Crystal & Symmetry & Method & Result & observed \\
\hline
ScRuB$_4$ (scandium ruthenium boride) & Cmmm & r2SCAN & heat of formation -0.68 eV/atom & - \\
LiPSe$_2$ & Cc & r2SCAN & CBM effective mass 0.44 m_0 & - \\
CaBN & Cmcm & r2SCAN & mass density 2.86 g cm⁻³; energy relative to competing phases 84 meV per atom; E$_{coh}$ per atom 5.39 eV/atom; Fermi-level density of states 0.20 per eV per atom & - \\
CsMo$_2$SbO$_8$ & Pccm & r2SCAN & mass density 4.86 g cm⁻³; E$_{coh}$ per atom 5.09 eV/atom & - \\
CdGeN$_2$ & I-42d & r2SCAN & CBM effective mass 0.15 m_0 & - \\
Rb$_2$TeI$_2$Cl$_4$ & I4/m & HSE06 & calculated direct band gap 2.80 eV & - \\
NaSiP & R3m & PBE & cell volume per atom 21.1 Å³/atom & - \\
Ge$_2$As$_2$Se$_3$S$_2$ & P-3m1 & optB86b-vdW & cell volume per atom 21.7 Å³/atom & - \\
CoSn-type PtTl & - & r2SCAN & calculated electronic band gap 0.00 eV & - \\
MgZnSi$_2$O$_6$ & Pbca & an optimally tuned hybrid with spin-orbit coupling & calculated electronic band gap 7.76 eV & - \\
MgPt$_2$Bi$_3$ intermetallic & R3m & r2SCAN & mass density 11.73 g cm⁻³; energy relative to competing phases 55 meV per atom; E$_{coh}$ per atom 3.71 eV/atom; Fermi-level density of states 0.35 per eV per atom & - \\
LiPtSb (lithium platinum antimonide) & Pnma & r2SCAN & α$_{sol}$ (flat surface) 37 %; quasi-static Q$_{LSPR}$ (−ε$_1$/ε$_2$) at 633 nm 0.50; power reflection coefficient at 633 nm 61 %; luminous transmittance in daylight (10 nm film) 36 %; difference in %R between polarizations (λ = 633 nm) 4 points; ⟨ε$_2$^inter⟩ (λ = 800–2500 nm) 37.6 & - \\
LiBaSn$_3$ intermetallic & I4mm & r2SCAN & calculated electronic band gap 0.00 eV & - \\
HBO2 & P21 & HSE06 & calculated electronic band gap 9.04 eV & - \\
BaY$_2$MgO$_5$ (barium yttrium magnesium oxide) & Immm & evGW0 & calculated electronic band gap 5.32 eV & - \\
Ga$_6$PbSi$_4$ (gallium lead silicide) & R-3c & r2SCAN & width of the energy window where the principal components of Re ε differ in sign 0.00 eV; chroma 0.00; perceptual lightness L* 92; a* value 0.00; b* component in CIE L*a*b* color space 0.00; smallest principal plasma frequency ħω_p 4.70 eV & - \\
MgAlGe (magnesium aluminum germanide) & P4/nmm & r2SCAN & heat of formation 0.00 eV/atom & - \\
LiBiS$_2$ (lithium bismuth sulfide) & R-3m & G0W0 with spin-orbit coupling & calculated electronic band gap 1.47 eV & - \\
GaAlF$_6$ (gallium aluminum fluoride) & R-3 & r2SCAN, of the electrons alone, at long wavelengths & birefringence Δn 0.005; refractive index (RI) 1.449 & - \\
YCu$_2$Si$_2$ (yttrium copper silicide) & I4/mmm & phonons alone in r2SCAN, at 300 K & electron MFP at 300 K from r²SCAN 17.7 nm & - \\
Nd$_3$Te$_4$ (neodymium telluride) & I-43d & r2SCAN & cell volume per atom 31.2 Å³/atom & volume = 29.95 Å³/atom (diffraction) \\
Cs$_2$TlInCl$_6$ (cesium thallium indium chloride) & P2$_1$/c & DD-r2SCANH with spin-orbit coupling & smallest vertical gap relative to the band gap E$_g$, both from DD-r2SCANH 0.61 eV & - \\
LaPSeS$_3$ & I4$_1$cd & r2SCAN+rVV10 & mass density 3.73 g cm⁻³; energy relative to competing phases 12 meV per atom; E$_{coh}$ per atom 4.55 eV/atom & - \\
cattierite (CoS$_2$) & - & r2SCAN & net magnetization 0.33 μB/atom & saturation moment per atom = 0.27 μB (pyrite) \\